First-principles data

CdGaSSb(010) surface in Pca2$_{1}$, against: water
functional: r²SCAN+rVV10
semilocal IP: 5.03 eV
semilocal EA: 4.01 eV

CaLaFeWO6 in P1
functional: r²SCAN+U+rVV10
total magnetic moment per atom: 0.00 μB per atom

LiPb$_{7}$Sn$_{8}$Te$_{16}$ in Cm
functional: HSEsol
total magnetic moment per atom: 0.00 μB per atom

Bi$_{3}$InS$_{6}$ in R3m
functional: rev-vdW-DF2
formation energy per atom: -0.44 eV atom⁻¹

Sc6GeS4 in C2/m
functional: r2SCAN
rigidity modulus: 56 GPa
Young's modulus: 138 GPa

SiSe (silicon monoselenide) in Cmc2$_{1}$
functional: r²SCAN+D4
formation energy per atom: -0.34 eV atom⁻¹

Mn24ClF47 in P1
functional: r²SCAN+U
rigidity modulus: 25 GPa
Young's modulus: 69 GPa

Fe$_{8}$Ga(101) surface in I4/mmm
functional: r2SCAN
surface energy σ: 2.26 J m-2

Ag2Zn3F8 in C2/m, Ga on Zn's site
functional: the study of a defect in HSE06 (with r²SCAN's lattice and size correction)
defect acceptor ionization energy E$_{A}$ − E$_{V}$ calculated with HSE06: 3.59 eV

Cd$_{5}$OS$_{4}$(100) surface in I$\bar{4}$m2
functional: band alignment in G0W0 (on r²SCAN's bands)
ionization energy (G0W0): 7.12 eV
G0W0 electron affinity of the most stable surface: 5.18 eV

BiO2 in C2/c, neutral O vacancy
functional: r²SCAN with the RPA's correction
RPA-corrected oxygen vacancy formation energy: 1.09 eV

PbHfO$_{3}$ (lead hafnium oxide) in R$\bar{3}$
functional: r²SCAN+rVV10
rigidity modulus: 30 GPa
Young's modulus: 74 GPa

Co$_{3}$CuY$_{3}$ in Cmcm
functional: r2SCAN
average volume per atom: 18.7 Å³ per atom

B$_{2}$Co$_{2}$Y in I4/mmm
functional: r2SCAN
average volume per atom: 11.8 Å³ per atom
lab value: volume = 11.84 Å³/atom (diffraction)

BaSrCeBiO6 in No. 2, (001) surface
functional: r²SCAN+rVV10
remark: may be polar
surface energy σ: 0.90 J m-2

In$_{2}$Te in P$\bar{3}$m1
functional: r²SCAN+rVV10
ρ$_{calc}$: 6.56 g/cc
decomposition energy (negative if stable): 24 meV atom⁻¹
cohesive energy of the solid: 2.87 eV atom⁻¹
total density of states (TDOS) at E$_{F}$: 0.32 per eV per atom
lab value: In2Te (phase not stated): density = 6.47 g/cm³

Al$_{2}$Ba$_{4}$S$_{5}$Te$_{2}$ in P4/mbm, neutral sulfur vacancy (VS), sulfur chemical potential at its upper limit
functional: r2SCAN
ΔE$_{f}$: 3.89 eV

BaN$_{8}$OSi$_{6}$ in Imm2
functional: G0W0@r²SCAN
offset of the lowest direct bandgap above the fundamental bandgap in one-shot GW before excitonic corrections: 0.09 eV

Au$_{3}$CsK$_{2}$Sb$_{2}$ in R$\bar{3}$m, silicon interstitial defect ($\mathrm{Si_{i}}$)
functional: r²SCAN+rVV10, against HSE06's band edges
E$_{C}$ − E$_{D}$: 0.81 eV
defect acceptor level above the valence band edge: 1.27 eV
min(E$_{T}$ − E$_{V}$, E$_{C}$ − E$_{T}$) for the deepest defect level: 0.54 eV

Ta2NiS4 in P-3m1
functional: r²SCAN+rVV10
total magnetic moment per atom: 0.00 μB per atom

columbite-type cadmium metavanadate
functional: HSE06
theoretical smallest direct gap: 3.72 eV

wurtzite-stannite Ag$_{2}$HgSe$_{4}$Sn
functional: HSEsol
theoretical E$_{g}$: 0.38 eV

Ga$_{4}$Pd$_{6}$Ra in P$\bar{6}$m2
functional: r2SCAN
ρ$_{calc}$: 9.89 g/cc
decomposition energy (negative if stable): 37 meV atom⁻¹
cohesive energy of the solid: 4.04 eV atom⁻¹
total density of states (TDOS) at E$_{F}$: 0.42 per eV per atom

Ba$_{8}$Nb$_{15}$O$_{48}$Ta in Cm
functional: r²SCANh
average volume per atom: 13.9 Å³ per atom

Cd$_{2}$MgTe$_{4}$Zn in I$\bar{4}$
functional: HSE06
valence band complexity factor N$_{v}$*K* from HSE06: 1.8
HSE06 hole effective mass along the lightest direction: 0.61 m_e
HSE06 hole effective mass along the heaviest direction: 0.61 m_e
HSE06 minimum direct VB1–VB2 splitting near the VBM: 0.00 eV
assured hole complexity factor calculated with the HSE06 hybrid functional: 1.8
assured HSE06 hole DOS effective mass: 0.91 m_e

S$_{10}$Ta$_{4}$Ti(001) surface in C2/m
functional: r2SCAN
r2SCAN molecular adsorption energy of H$_{2}$O: -0.10 eV

Mg$_{2}$S$_{2}$SeZn in Cmc2$_{1}$
functional: HSE06
theoretical E$_{g}$: 3.78 eV

Y$_{2}$(CN$_{2}$)$_{3}$ (yttrium cyanamide) in C2/m, phosphorus interstitial defect ($\mathrm{P_{i}}$)
functional: r2SCAN
remark: may include the filling of a band
interstitial phosphorus binding energy: -3.78 eV

NbO$_{10}$V$_{3}$(001) surface in P$\bar{4}$m2
functional: r²SCAN+rVV10
semilocal EA: 6.19 eV
semilocal IP: 7.70 eV

Al$_{8}$In$_{3}$Sb$_{12}$Sc(1$\bar{3}$2) surface in P1
functional: r2SCAN
surface energy σ: 0.59 J m-2

CaPbSr(100) surface in Pnma, against: Si
functional: r²SCAN+rVV10
remark: about 0.8 eV more on a face of like energy
semilocal IP: 2.35 eV
semilocal EA: 1.83 eV

ordered In$_{0.75}$Al$_{0.25}$N(11$\bar{1}$) surface in Cm
functional: r²SCAN+rVV10
surface energy σ: 1.71 J m-2